DFT results

[SOGGA] Cr3Pd in No. 223: DOS within ~0.4 eV of EF = 1.349 states/eV per atom
[vdW-DF3-opt2] Y2PtSi3 in No. 191, Ge atom occupying a Si lattice site (GeSi), 1 in 12: DOS within ~0.4 eV of EF = 0.343 states/eV per atom
[MS-PBEl] Nb6CN5 in No. 187, P atom occupying a N lattice site (PN) (site 2 of 3), 1 in 20: DOS within ~0.4 eV of EF = 0.296 states/eV per atom
[HSEsol] BaZnGe in No. 63: DOS within ~0.4 eV of EF = 0.202 states/eV per atom
[mBEEF] L12 Fe3Ga, Pd atom occupying a Fe lattice site (PdFe), 1 in 24: DOS within ~0.4 eV of EF = 0.452 states/eV per atom, spin polarisation of the electronic states near the Fermi level = -49.37 %, net magnetic moment of the simulation cell (spin only) = 56.04 μ_B, maximum atom-resolved spin moment = 2.572 μ_B
[hybrid DFT (HSE06)] W3Si4 in I4/mmm, Zn substituting for Si (10-fold site), 12.5% Zn: DOS within ~0.4 eV of EF = 0.228 states/eV per atom
[v2-sregTM] Mn5Si3-type Y5Si3: DOS within ~0.4 eV of EF = 0.629 states/eV per atom
[DFT (LDA)] In3S4 in No. 141, Ru atom occupying an In lattice site (RuIn) (6-fold site), 1 in 12: DOS within ~0.4 eV of EF = 0.149 states/eV per atom
[DFT (LDA)] Si4CSnGe2 in No. 8: DOS within ~0.4 eV of EF = 0.176 states/eV per atom
[DFT (r2SCAN)] Li3Ag3Au5 in No. 8: DOS within ~0.4 eV of EF = 0.247 states/eV per atom, energy of mixing ΔE_mix (reference states: Li3Au8 and Li3Ag8, both in space group C2/m) = -42.00 meV per atom
[DFT (PBEsol)] RuPtNi2Al4 in No. 99: DOS within ~0.4 eV of EF = 0.405 states/eV per atom
[DFT (LDA)] TiAl3 in No. 139: DOS within ~0.4 eV of EF = 0.382 states/eV per atom
[hybrid DFT (HSE06)] Hf5Te4 in No. 87, Se atom occupying a Te lattice site (SeTe), 1 in 12: DOS within ~0.4 eV of EF = 0.468 states/eV per atom
[DFT (PBEsol)] Nb6FeRh in No. 200, Ru atom occupying a Rh lattice site (RuRh), 1 in 4 (remark: doubtful: the average over energy may be far from the value at the Fermi level itself, and can even change the other way): DOS within ~0.4 eV of EF = 0.852 states/eV per atom
[DFT (r2SCAN)] Sr2Ni2Sb2N in No. 2: DOS within ~0.4 eV of EF = 0.547 states/eV per atom
[DFT (r2SCAN)] AuCu3-type UPb3 in No. 221 (remark: not the ground state): DOS within ~0.4 eV of EF = 1.355 states/eV per atom, spin polarisation of the electronic states near the Fermi level = 58.69 %, maximum atom-resolved spin moment = 2.748 μ_B [experiment: ordered moment = 1.7 μB (polycrystal, for U, 4.2 K, powder neutron diffraction)]
[DFT (PBEsol)] FeNi6Ge in No. 123, Pt atom occupying a Fe lattice site (PtFe), 1 in 4: DOS within ~0.4 eV of EF = 0.958 states/eV per atom, spin polarisation of the electronic states near the Fermi level = -30.57 %, net magnetic moment of the simulation cell (spin only) = 17.38 μ_B, maximum atom-resolved spin moment = 2.914 μ_B
[r2SCAN+SOC] Pt2Pd in No. 139, neutral Pt-site vacancy (VPt), 27-atom cell: DOS within ~0.4 eV of EF = 1.370 states/eV per atom
[hybrid DFT (HSE06)] Ag2GaGeTe4 in I-4: DOS within ~0.4 eV of EF = 0.303 states/eV per atom
[DFT (r2SCAN)] Hf2NiSi2 in P4/mbm, neutral Si vacancy, 30-atom cell: DOS within ~0.4 eV of EF = 0.390 states/eV per atom
[DFT (PBEsol)] InGa2NAs2 in No. 1: DOS within ~0.4 eV of EF = 0.092 states/eV per atom
[HISS] Ta3NbMoS10 in No. 8, P atom occupying a S lattice site (PS) (site 7 of 10), 1 in 30 (remark: doubtful: the average over energy may be far from the value at the Fermi level itself, and can even change the other way): DOS within ~0.4 eV of EF = 0.424 states/eV per atom
[DFT (r2SCAN)] 6H-BaFeO3 in No. 194, Cd atom occupying a Fe lattice site (CdFe) (site 2 of 2), 1 in 6: DOS within ~0.4 eV of EF = 0.133 states/eV per atom, spin polarisation of the electronic states near the Fermi level = 3.16 %, net magnetic moment of the simulation cell (spin only) = 18 μ_B, maximum atom-resolved spin moment = 3.757 μ_B
[MN12-SX] LaNiSb2 in P4/nmm, Al substituting for Ni, 12.5% Al: DOS within ~0.4 eV of EF = 0.354 states/eV per atom
[r2SCAN+rVV10+SOC] CaSb3 in C2/m, neutral Sb vacancy (5-fold site), 32-atom cell: DOS within ~0.4 eV of EF = 0.225 states/eV per atom
[v2-sregTM] NbSn3S7Se in P3m1, Te substituting for Se, 1 in 4: DOS within ~0.4 eV of EF = 0.198 states/eV per atom
[DFT (r2SCAN)] Cr2GaC MAX phase in No. 194, Ni atom occupying a Ga lattice site (NiGa), 1 in 8: DOS within ~0.4 eV of EF = 0.835 states/eV per atom
[DFT (PBEsol)] WC-type ZrTe, S atom occupying a Te lattice site (STe), 1 in 18: DOS within ~0.4 eV of EF = 0.255 states/eV per atom
[DFT (r2SCAN)] Ti3B4 in No. 12, Sn atom occupying a Ti lattice site (SnTi) (7-fold site), 1 in 15: DOS within ~0.4 eV of EF = 0.312 states/eV per atom
[DFT (PBEsol)] FePd6Hg in P4/mmm: DOS within ~0.4 eV of EF = 0.880 states/eV per atom, spin polarisation of the electronic states near the Fermi level = -17.73 %, maximum atom-resolved spin moment = 3.220 μ_B
[GAM] WAl4 in No. 8: DOS within ~0.4 eV of EF = 0.338 states/eV per atom
[DFT (r2SCAN)] HfRhP in No. 157: DOS within ~0.4 eV of EF = 0.430 states/eV per atom